Calculations on Cr1 O11 P4 [P-1] with r2SCAN+U yield an average Bader volume per Cr atom of 10.6 Å³, an average Bader volume per P atom of 2.9 Å³ and an average Bader volume per O atom of 16.7 Å³. Calculations on C3HF6KO4S2 [C2/c] with r2SCAN+rVV10 shifted to the HSE06 gap yield a refractive index n (λ → ∞) of 1.57, an ion-clamped dielectric constant of 2.45, a refractive index n (λ = 589 nm) of 1.58, an optical birefringence (λ → ∞) of 0.110, a Δn(589 nm) of 0.120 and an Abbe number Vd of 56. With r2SCAN meta-GGA, we obtain for Lu1 Pt2 Th1 [Amm2] a calculated E_gap with SO coupling of 0.00 eV. Calculations on Cl2 I1 Pu1 [Cmcm] with r2SCAN+rVV10 yield a mean atomic volume of 27.2 Å³/atom. With r2SCAN meta-GGA, we obtain for Ge1 La5 Zn4 [P4/mmm] a La 5d orbital occupancy per atom of 2.5, a normalized first moment of the occupied La 5d projected density of states about EF of -1.64 eV, a La 4f orbital occupancy per atom of 0.2, a normalized first moment of the occupied La 4f projected density of states about EF of -0.96 eV, a Zn 3d orbital occupancy per atom of 9.9 and a normalized first moment of the occupied Zn 3d projected density of states about EF of -7.16 eV. Calculations on Rb2 S4 Ti1 Zn1 [Fddd] with r2SCAN+rVV10 yield an elastic tensor component C11 of 78.9 GPa, an elastic tensor component C12 of 12.5 GPa, an elastic tensor component C13 of 10.2 GPa, an elastic tensor component C22 of 28.3 GPa, an elastic tensor component C23 of 11.6 GPa and an elastic tensor component C33 of 32.7 GPa. Calculations on C2H8Cl2N4NiS2 [Cc] with HSE06 hybrid DFT yield a calculated bandgap energy of 3.21 eV. Calculations on Cs2 H2 O7 P2 [C2/c] with r2SCAN meta-GGA yield an EFG tensor eigenvalue Vzz for Cs of 4.32 ×10²¹ V/m², a (Vxx − Vyy)/Vzz at the Cs site of 0.44, a magnitude of CQ(Cs) of 0.358 MHz, a highest Cs NQR frequency of 0.075 MHz, an EFG tensor eigenvalue Vzz for H of 2.05 ×10²¹ V/m² and a (Vxx − Vyy)/Vzz at the H site of 0.17. With r2SCAN+rVV10, we obtain for Fr5Br4F [I4] a mean atomic volume of 45.2 Å³/atom. With r2SCAN meta-GGA, we obtain for Ca2 Rh5 Sn4 [Fmmm] an average Bader charge of Ca of 1.45 e, an average Bader charge of Rh of -0.84 e and an average Bader charge of Sn of 0.32 e. With r2SCAN meta-GGA, we obtain for Y2TiIr4Ga3 [P-4m2] a DOS(EF) of 0.49 per eV per atom. With r2SCAN + SOC, we obtain for PbZnUO5 [C2/c] a r2SCAN band gap with spin-orbit coupling of 1.83 eV. Calculations on Ca3PtZn2 [Pnma] with r2SCAN meta-GGA yield a mean atomic volume of 25.9 Å³/atom. With r2SCAN+U, we obtain for MnAl2O4 [Imma] an electron effective mass along a of 0.36 mₑ, an electron m* (∥ b) of 0.38 mₑ and an electron effective mass along c of 0.39 mₑ. Calculations on Al3 Ni2 Pd1 Zr3 [P-62m] with r2SCAN meta-GGA yield a Re(ε) at 633 nm of 2.0 and an imaginary part of the dielectric function at 633 nm of 31. Calculations on Ga1 Ir2 [P2/m] with r2SCAN meta-GGA yield a Drude plasma frequency of 5.84 eV, a vF,rms of 6.50 ×10⁵ m/s, a ρ0 × λ of 9.84 ×10⁻¹⁶ Ω m², a lowest Drude plasma frequency of 4.76 eV, a highest plasma frequency ωp in any direction of 6.66 eV and a best-axis ρλ of 7.43 ×10⁻¹⁶ Ω m². Calculations on Fe2 O24 P6 Sb1 Ti3 [P1] with r2SCAN+U yield a saturation magnetisation μ_0M_s of 0.23 T. With r2SCAN meta-GGA, we obtain for SrC6 [P63/mmc] (remark: metallic, and in good metals electrons carry most of the heat) a ratio of bulk modulus to shear modulus of 1.50, a compressional wave velocity of 9.10 km s⁻¹, a transverse sound velocity of 5.40 km s⁻¹, an average sound velocity of 5.99 km s⁻¹, a Debye temp. of 793 K and a κ_min of 2.2 W m-1 K-1. Experiment gives it a Debye temperature of 414 K (calorimetric, T^3 term of normal-state low-temperature heat capacity). Calculations on Ag1 C3 N5 O5 [P21/c] with r2SCAN meta-GGA yield a bulk elastic modulus of 12 GPa. With r2SCAN+U+rVV10, we obtain for Ag1 Br6 Rb2 V1 [C2/m] an average Bader volume per Rb atom of 29.2 Å³, an average Bader volume per Ag atom of 19.8 Å³, an average Bader volume per V atom of 10.3 Å³ and an average Bader volume per Br atom of 36.2 Å³. With r2SCAN meta-GGA, we obtain for Cs1 O3 Rb1 Se1 [P-3m1] an O 2p orbital occupancy per atom of 5.0 and an oxygen 2p band centre (filled states only, valence band top at zero) of -1.97 eV. Calculations on Fe1 Mg1 O10 Ti4 [Amm2] with r2SCAN+U yield an average Bader volume per Mg atom of 4.7 Å³, an average Bader volume per Fe atom of 10.1 Å³, an average Bader volume per Ti atom of 7.0 Å³ and an average Bader volume per O atom of 14.1 Å³. With r2SCAN meta-GGA, we obtain for Bi1 F5 Zn1 [P21/c] a Bi 6s orbital occupancy per atom of 1.8, a bismuth 6s band centre (filled states only, valence band top at zero) of -7.13 eV, a Bi 6p orbital occupancy per atom of 1.0, a bismuth 6p band centre (filled states only, valence band top at zero) of -3.63 eV, a Zn 3d orbital occupancy per atom of 10 and a zinc 3d band centre (filled states only, valence band top at zero) of -3.00 eV. With r2SCAN meta-GGA, we obtain for Cs3 K1 O8 Os2 [P-3m1] an EFG tensor eigenvalue Vzz for K of -1.41 ×10²¹ V/m², a (Vxx − Vyy)/Vzz at the K site of 0.00, a magnitude of CQ(K) of 2.06 MHz and a highest K NQR frequency of 1.03 MHz. With HSE06 hybrid DFT, we obtain for Cl1 Fr1 [Fm-3m] a calculated minimum vertical gap between the valence and conduction bands of 5.75 eV, a calculated E_gap with SO coupling of 5.35 eV and a calculated direct band gap with SOC of 5.61 eV. Calculations on La6 P1 S3 Se2 [C2/m] with r2SCAN+rVV10 yield a CIELAB lightness L* of 44, an a* coordinate in CIELAB color space of 20, a b* coordinate in CIELAB colour space of -12 and a metric chroma C*ab of 23. With r2SCAN meta-GGA, we obtain for Au2 Mn1 [I4/mmm] a modulus of the Mn atomic spin moment with SO coupling of 4.13 μ_B and a total ms (with SOC) of 4.17 μB per formula unit. With r2SCAN meta-GGA, we obtain for As1 Cu2 O4 [P-1] a distance to the convex hull of 36 meV per atom, an atomisation energy per atom of 4.11 eV atom⁻¹ and a density of 4.99 g/cm³. Calculations on Cr2 N6 Sr5 [C2/c] with r2SCAN meta-GGA yield a mean atomic volume of 17.0 Å³/atom. With r2SCAN+rVV10, we obtain for CsSm2CuSe4 [Cmcm] a ratio of bulk modulus to shear modulus of 1.84, a compressional wave velocity of 3.78 km s⁻¹, a transverse sound velocity of 2.12 km s⁻¹, an average sound velocity of 2.36 km s⁻¹, a Debye temp. of 232 K and a κ_min of 0.49 W m-1 K-1. Calculations on Cl9 Hg1 K3 Mn2 [P-3m1] with r2SCAN+U+rVV10 shifted to the HSE06 gap yield a no(589 nm) of 1.87 and a refractive index along the c axis at 589 nm of 1.86. With r2SCAN meta-GGA, we obtain for Hf1 Li4 S4 [C2/m] a binding energy per atom relative to free atoms (SOC included) of 4.29 eV atom⁻¹.